Compound; Symmetry; System; observed; Method; Remark; Result
C1b MnAuSb; -; -; volume 21.58 Å³/atom (diffraction); PET-OMat-S (machine-learned potential); not the ground state; volume 23 Å³/atom
Bi₂LiRbO₆; R32, no. 155; -; -; PW91; doubtful: the gap is so narrow that the bands may be crossed or inverted; calculated smallest direct gap 0.054 eV
Ge2Si; Pmn21; -; -; DFT (LDA); -; "lattice constant a 3.928 Å; lattice constant b 11.79 Å; lattice constant c 5.538 Å; density 4.488 g/cm³; mean distance to the nearest neighbour 2.393 Å; shortest distance from Si to another atom 2.382 Å"
ZrTiN2O; Cm; -; -; DFT-PBEsol; -; energy of formation -2.1 eV/atom
Ti₂PbBaO₆; P4/mmm, no. 123; at the lattice parameters of BaPbHf₂O₆; -; DFT (LDA); -; "mean distance to the nearest neighbour 2.208 Å; mean distance from the Ti site to its 6 nearest neighbours 2.051 Å"
YZrPt4; F-43m; -; -; SevenNet-l3i5 (machine-learned potential); -; volume 18 Å³/atom
ReWS₃Se; P3m1, no. 156; -; -; PBE+D3(BJ); -; energy of formation -0.6 eV/atom
Mo₄WZrN₆; P3m1, no. 156; -3% axial strain in the [11̄00] direction; -; DFT-r2SCAN; -; "density of states within about 0.4 eV of the Fermi level 0.410 states/eV per atom; energy relative to the unstrained cell 14.31 meV/atom; uniaxial stress, positive in tension -14.69 GPa"